Within r2SCAN+rVV10, a supported Cu_5 cluster on bare α-Al2O3(0001) (lowest flat-lying form) (remark: the flat form isn't level) is found to have a shortest Cu-Cu distance within the cluster of 2.34 Å, a shortest distance to a surface O atom of 2.07 Å, a net Bader charge on the cluster of 0.01 e, a net Hirshfeld spin moment on the cluster of 0.5 μB and an adhesion energy against the free cluster frozen in this shape (positive if bound) of 4.84 eV.
the aqueous In(OH)2(H2O)-NHIn(OH)2(H2O) + HF2⁻ reaction (In–N cleavage, InN cluster model) (3 further explicit waters, etchant at 1 mol/L, a path on which the metal first binds the new group) was studied in B3LYP-D4/C-PCM (remark: this method missed its lab check; the metal has fewer neighbors than in many solids, so may react far more easily than its film; the metal may hold too few waters; ωB97M-V's barriers on metals are below measured ones; forms with a further bridge, which can be much lower, were left out), where its Gibbs energy rise at 25 °C (between the two points that set ωB97M-V's barrier) equals 76.1 kJ/mol.
ε1-copper germanide in Pmmn, #59 (axes a < c < b) was studied in DFT (r2SCAN), where its lattice constant a equals 4.169 Å, its lattice constant b equals 5.235 Å and its lattice constant c equals 4.530 Å. In the lab, it shows a = 4.2 Å (on the paper's own axes).
Within PBEsol on r2SCAN geometries, the (111) generalized stacking fault at the midpoint of the 1/6[11-2] shear in an fcc Cu0.917Ni0.083 random solid solution (without segregation) (remark: not checked against measurements) is found to have a generalized stacking fault energy of 206 mJ/m².
A Ga atom (bonded to 5 O; 2.44 Å from the defect) at interstitial H (charge -1; as a hydroxyl; nearest metals Ga at 2.4 Å, In at 2.6 Å, Zn at 2.7 Å, In at 2.7 Å and In at 2.9 Å) in amorphous In-Ga-Zn oxide (In:Ga:Zn = 3:1:2) was studied in HSE06 on r2SCAN geometries (remark: such values missed their lab check; a learned potential made the glass; metals trap two of the electrons, and in HSE06 such forms are almost never as stable as charge +1; includes a lasting rearrangement of the glass), where its quadrupole coupling C_Q of ⁷¹Ga equals -32.7 MHz.
Within unimolecular rate theory on PBE0-D3(BJ), gaseous cod (10 Pa in 100 Pa of N2, cod: 1,5-cyclooctadiene) (remark: the same calculation in ωB97M-V missed its lab check on main-group rates; faster routes may be missing) is found to have a log10 of the total one-step unimolecular decomposition rate in s⁻¹ (100 °C) of -24.8, a log10 of the total one-step unimolecular decomposition rate in s⁻¹ (200 °C) of -16.8, a log10 of the total one-step unimolecular decomposition rate in s⁻¹ (300 °C) of -11.6, a log10 of the total one-step unimolecular decomposition rate in s⁻¹ (400 °C) of -7.8 and a temperature at which the total one-step unimolecular decomposition rate reaches 0.01 s⁻¹ of 620 °C.
Within PBE0-D3(BJ)//ωB97X-D3(BJ), the gas-phase dissociative ionization e⁻ + IrO2H2 → Ir(O)H2⁺ + O + 2 e⁻ (remark: not checked against measurements) is found to have a thermochemical threshold energy at 0 K of 13.78 eV.
Within a mean-field microkinetic model on RPBE//rev-vdW-DF2 (worse than guessing on published processes), thermal ALD of Mo on Mo(110) using Mo(CH2CHCHCH2)3 and O2 (doses: 10 Pa for 2 s then 100 Pa for 10 s, with 5 s purges) (remark: this model missed its lab check; depends on steps whose barriers are unknown; the precursor already loosens a ligand as it lands; the model has no sink for the precursor's carbon, so any that stays limits growth; saturation is unsure, as dense layers rebuild the surface; self-limited growth) is found to have a net Mo growth per cycle (400 °C) of 1.3 atoms/nm².
Within RPBE//r2SCAN+rVV10, the reaction Hf(CF3COO)2* + F* + CF3COOH(g) → Hf(CF3COO)3* + HF(g) at a top Hf atom (originally bonded to 6 F) on (100) HfF4 (1.52 nm² cell) (remark: not checked against measurements) is found to have a reaction energy of the ligand's uptake of 0.42 eV.
Within DFT (r2SCAN), interstitial H at the coincidence interface of tetragonal MoSi2(110) with bcc Ta(110) (most stable site, one solute atom per 1.06 nm², matched at 3:7 surface cells, rotated by 24.7°, Ta strained by 1.4% and -3.1%) (remark: an idealized interface, with no sites tried inside the Ta) is found to have a shortest H-Ta distance from the solute of 1.92 Å, a Bader charge of the H solute of -0.72 e and a Voronoi volume of the H solute of 10.2 Å³.
The reaction HfCp(NMe2)3 → Hf(C5H5)(NMe2)2* + NMe2* (HfCp(NMe2)3 = (cyclopentadienyl)tris(dimethylamido)hafnium) at a full inhibitor layer of acetylacetone (enol) (bound by Hacac → C5H7O2* + ½ H2; 2.7 per nm²), less one molecule per cell, on bare Cu(111) (1.48 nm² cell) was studied in r2SCAN+rVV10 (remark: an unconfirmed saddle; the inhibitors move aside, over an unknown barrier), where its reacting Hf-N distance at the transition state equals 3.00 Å, its reacting Hf-Cu distance at the transition state equals 2.99 Å and its reacting N-Cu distance at the transition state equals 1.97 Å.
Within scalar-relativistic PBE0, a pair of neutral Rb and Sn atoms in vacuum (lowest electronic state found, head-on collision, by centre-of-mass energy) (remark: not checked against measurements) is found to have a distance of closest approach (at 1 eV) of 2.417 Å, a distance of closest approach (at 3 eV) of 2.199 Å, a distance of closest approach (at 10 eV) of 1.857 Å, a distance of closest approach (at 30 eV) of 1.542 Å, a distance of closest approach (at 100 eV) of 1.207 Å and a distance of closest approach (at 300 eV) of 0.935 Å.
the complexation reaction [Cu(H2O)6]²⁺ + I⁻ → [CuI(H2O)4]⁺ + 2 H2O in water was studied in ωB97M-V/SMD//B3LYP-D4 with 12 explicit outer waters (remark: this method missed its lab check; the method's mean absolute error on like measurements is 1.8 log units), where its log10 of the binding constant at 25 °C equals 1.2 and its standard Gibbs energy of reaction at 25 °C equals -6.6 kJ/mol.
the O site occupied by H in a stack of amorphous Al2O3 between two Mo(110) contacts with an extra 6.2 O per nm² (1.0 Å from the electrode's outer plane at interface 1, at a site bonded to 1 Al + 3 Mo, 8.9×10¹³ per cm²) was studied in hybrid DFT (HSE06) (remark: one site in one model; only its sign was checked against measurements), where its shift of the electron barrier (positive if the effective work function rises) equals -0.04 eV.
Within r2SCAN with HSE06 band edges, interstitial F in tetragonal PbTiO3 in P4mm (remark: a lower state may be missing; a charge may not be stable; the host's gap is unsure; the carriers probably lie mostly on the host's atoms; the guest may have taken a host atom's site) is found to have a transition level above valence band (+3/+1) of 0.04 eV and a transition level below conduction band (+3/+1) of 3.02 eV.
Within PBE0-D3(BJ)//ωB97X-D3(BJ), the gas-phase reaction e + Ir(SiH3)(CO)4 → CO⁺ + Ir(SiH3)(CO)3 + 2e (remark: not checked against measurements) is found to have a thermochemical threshold energy at 0 K of 15.29 eV.